At the DFT (PBE) level, the (0001) surface of AgCu3O2 (space group R-3m) (9.2 Å film) shows a mean nearest-neighbour (NN) spacing of 1.926 angstrom, an extent of the slab's atomic coordinates along the surface normal of 8.110 angstrom and a smallest interatomic separation of 1.826 angstrom.

According to DFT (PBEsol), TiSi3O8 (space group P3m1) has an E_form of -2.86 eV/atom.

According to DFT (PBEsol), the NiFeB2(010) surface (space group Pmn2_1) (15.3 Å slab) (remark: doubtful) has a density of states within about 0.2 eV of the Fermi energy of 0.539 states/eV per atom.

At the DFT (PBE) level, a 2D sheet of In2Sb2TeSe5 shows a mixing energy relative to isostructural InSbTe3 and InSbSe3 sheets of 23.36 meV atom⁻¹.

According to AM05, a neutral H interstitial in FeNiF4 (space group Cmmm) (24-atom cell, from the pure elements) has a formation energy of 0.84 eV.

According to SevenNet-0 (machine-learned potential), barium zinc fluoride (BaZnF4) (space group Cmc2_1) has an average volume per atom of 15.8 Å³/atom. In experiments on it, the volume is 14.79 Å³/atom (10 K, diffraction).

According to DFT (PBEsol), bcc iron (space group Im-3m) has a magnetic moment of 2.11 Bohr magnetons per atom. As measured, it has a saturation moment per atom of 2.2 μB (bcc, 0 K).

At the PET-MAD-S 1.6+D3(BJ) (machine-learned potential) level, a neutral rubidium self-interstitial (Rb_i) in rubidium auride (RbAu) (space group Pm-3m) (32-atom host supercell, Rb-rich regime) shows a formation energy of 0.84 eV.

According to DFT (LDA), the MoW2(010) surface (space group Fmmm) (6.7 Å slab) (remark: doubtful: it includes the strain energy of another functional's geometry) has a surface energy σ of 3.75 J/m^2.

At the DFT (PBEsol) level, Ga substituting for Sn in a sheet of ZrSnSe4 (1 in 6) shows an electron work function of 5.95 eV.

According to PBE+D3(BJ), lithium arsenide (Li3As) (space group Fm-3m) (remark: doubtful: it includes the strain energy of another functional's geometry) has an E_form of -0.77 eV/atom. Experimentally, Li3As (P63/mmc) has a formation enthalpy of -340 kJ/mol.

At the DFT (PBE) level, a neutral P-on-As antisite (next to 4 Al) in GaAl2PAs2 (space group P3m1) (24-atom cell) shows an average outward displacement of the defect's nearest neighbors of -0.059 angstrom and a max. displacement of host atoms of 0.067 angstrom.

At the DFT (PBE) level, the (100) surface of Zr4CoAu (space group I422) (13.3 Å film) shows a density of states within about 0.2 eV of the Fermi energy of 1.300 states/eV per atom.

According to DFT (PBE), a 2D sheet of SnGeNBr has an electron affinity (EA) of 4.46 eV.

According to DFT (r2SCAN), a 2D sheet of zirconium ditelluride (ZrTe2) (space group P-3m1) (3-layer slab) has a calculated band gap of 0.00 eV.

According to DFT (PBEsol), copper incorporated on the lithium sublattice (CuLi) in wurtzite lithium bromide (site fraction 1/18) has a ΔE_sub of 2.71 eV.

According to DFT (PBE), the (100) surface of Sc3Al2N5 (space group C2/m) (8.8 Å film) (remark: doubtful: so small a gap may close between the k-points) has a calculated band gap of 0.03 eV.

At the DFT (PBEsol) level, tin incorporated on the gallium sublattice (SnGa) (site 2 of 3) in Ga3AsP2 (space group P2_1) (site fraction 1/12) (remark: doubtful) shows a ΔE_sub of 1.44 eV.

At the SevenNet-0+D3(BJ) (machine-learned potential) level, zinc incorporated on the gallium sublattice (ZnGa) (site 1 of 2) in Ga2InP3 (space group P3m1) (site fraction 1/8) shows a ΔE_sub of 0.47 eV.

According to DFT (PBEsol), neutral hydrogen in an interstitial position (H_i) in AlGa2N3 (space group P6_3mc) (supercell size: 48 atoms) has a max. displacement of host atoms of 0.483 angstrom.

According to PBE+D3(BJ), SnMg4SiO8 (space group F-43m) has an alloy formation enthalpy from the Fd-3m parent compounds Mg2SiO4 and Mg2SnO4 of 33.25 meV atom⁻¹.

According to WC, N substituting for C (site 2 of 6) in TiTa7Al2C6 (space group P3m1) (16.7% N) has a density of states within about 0.4 eV of the Fermi energy of 0.355 states/eV per atom.

According to SevenNet-l3i5+D3(BJ) (machine-learned potential), In2Sc2YN5 (space group C2/m) has a bulk modulus B of 181 GPa.

According to optB88-vdW, the delafossite silver chromite(10-10) surface (4.4 Å slab) (remark: not the ground state) has an electron work function of 4.57 eV.